Calculated properties

SevenNet-0 (machine-learned potential) gives SnOHCl (space group Pmm2) an average volume per atom of 17.0 Å^3/atom. SevenNet-0 (machine-learned potential) gives TaNbCo₆ (space group P4/mmm) (-1.2% biaxial strain in the (100) plane) an average volume per atom of 12.0 Å^3/atom. GFN1-xTB (tight binding) predicts that SiGe (space group P63mc) (-3% biaxial strain in the (0001) plane) has an average volume per atom of 22.1 Å^3/atom. SevenNet-l3i5 (machine-learned potential) gives HfMoN₂ (space group P-6) an average volume per atom of 11.6 Å^3/atom. GGA-PBEsol gives Li₂MnCoP₂ (space group P-4m2) (+1% biaxial strain in the (001) plane) an average volume per atom of 13.3 Å^3/atom. SCAN gives Y2Sc5GaN8 (space group C222) an average volume per atom of 12.1 Å^3/atom. rev-vdW-DF2 gives SnReS₃Se (space group P3m1) an average volume per atom of 21.3 Å^3/atom. CHGNet 0.3.0 (machine-learned potential) gives Ca₂NI (space group R-3m) (-1% uniaxial strain along [11-20]) an average volume per atom of 23.4 Å^3/atom. SevenNet-l3i5 (machine-learned potential) gives CrGe₂Se₃ (space group Immm) an average volume per atom of 21.3 Å^3/atom. GGA-PBEsol predicts that Ba₂Zn₃As₂O₂ (space group I4/mmm) (+1.5% biaxial strain in the (100) plane) has an average volume per atom of 19.0 Å^3/atom. LDA gives zinc-blende ScN (space group F-43m) an average volume per atom of 13.8 Å^3/atom. Experimentally, ScN (Fm-3m) has a volume of 10.94 Å³/atom (diffraction). LDA gives Ga4AlP5 (space group R3m) an average volume per atom of 19.7 Å^3/atom. CHGNet 0.3.0 (machine-learned potential) predicts that ZrSi₄C₃Ge₂ (space group R3m) (at 9 GPa) has an average volume per atom of 13.3 Å^3/atom. PBE+U gives V₅Fe₄Zn₃O₁₆ (space group P-4m2) an average volume per atom of 11.3 Å^3/atom. r²SCAN gives beta-Be an average volume per atom of 7.8 Å^3/atom. Measurements on Be (P63/mmc) find a volume of 8.11 Å³/atom (diffraction). GGA-PBEsol gives Ni₂AsBr (space group P-6m2) an average volume per atom of 15.8 Å^3/atom. MACE-MPA-0 (machine-learned potential) gives Zn2InAl3O8 (space group R-3m) an average volume per atom of 10.7 Å^3/atom. SevenNet-0+D3(BJ) (machine-learned potential) gives WMoS3Se (space group Cm) (+1.5% biaxial strain in the (100) plane) an average volume per atom of 18.2 Å^3/atom. GGA-PBE predicts that In2AlAs3 (space group I-4m2) (-3.6% biaxial strain in the (110) plane) has an average volume per atom of 26.4 Å^3/atom. GGA-PBE predicts that alpha-Li₂O (+2.4% biaxial strain in the (001) plane) has an average volume per atom of 8.6 Å^3/atom. When unstrained Li2O (Fm-3m) is measured, the volume is 8.18 Å³/atom (diffraction). PET-MAD-S 1.6 (machine-learned potential) gives SnC (space group P6₃mc) (started as P63mc (form 2)) an average volume per atom of 16.1 Å^3/atom. r2SCAN+D3(BJ) gives Ga₆Al₂TeSe₇ (space group P3m1) an average volume per atom of 25.3 Å^3/atom. GGA-PBEsol predicts that TiMoIr3Co3 (space group P-4m2) has an average volume per atom of 12.7 Å^3/atom. PET-OMat-S (machine-learned potential) predicts that GaAlSb₂ (space group R3m) has an average volume per atom of 30.1 Å^3/atom.